First-principles data

Crystal  Space group  System  Theory  Remark  Result  lab value
ScAsS  P4/nmm  (101) surface  r²SCAN  -  surface energy σ 0.55 J m-2  -
Sr2PbV2O8  R3m  (10-11) surface  r2SCAN+U  perhaps lowered by a distortion  surface energy σ 0.59 J m-2  -
Sc4AsSe4  I4/m, #87  -  r²SCAN  -  incompressibility 67 GPa  -
Tb2CuGe4O12  P-1  -  HSE06  4f levels left out  calculated band gap Eg 4.41 eV  -
MgNiO2  I41/amd  -  r2SCAN+U  -  density 5.19 g/cm³; energy above the lowest-energy combination of other phases -1 meV atom⁻¹  -
V3Ga2N  P4132  -  r2SCAN+rVV10, at 300 K with vibrations  -  r2SCAN volume at 300 K including vibrational effects 11.78 A^3/atom  -
gahnite (ZnAl2O4)  -  -  r2SCAN+rVV10  -  density 4.65 g/cm³; energy above the lowest-energy combination of other phases -66 meV atom⁻¹; cohesive energy 5.88 eV per atom  density 4.6 g/cm³ (gahnite, single crystal)
PbMg8Hg16Cd7S32  I-42m, #121  -  HSEsol  -  calculated band gap Eg 1.19 eV  -
NdLuO3  Pnma, #62  -  HSE06 with spin-orbit coupling where it matters, over all directions  without spin-orbit coupling  electron band mass 0.51 m₀  -
La2Mo3O12  C2/c  -  PBEsol ΔSCF, scaled to measurement  -  estimated energy of the first Ce³⁺ 4f–5d absorption band 3.27 eV  -
YIrO4  P21/c  -  r²SCAN  -  density 8.28 g/cm³; energy above the lowest-energy combination of other phases 117 meV atom⁻¹; cohesive energy 5.77 eV per atom  -
Rb2HfW3O12  R-3m, #166  -  HSE06  -  calculated band gap Eg 3.97 eV  -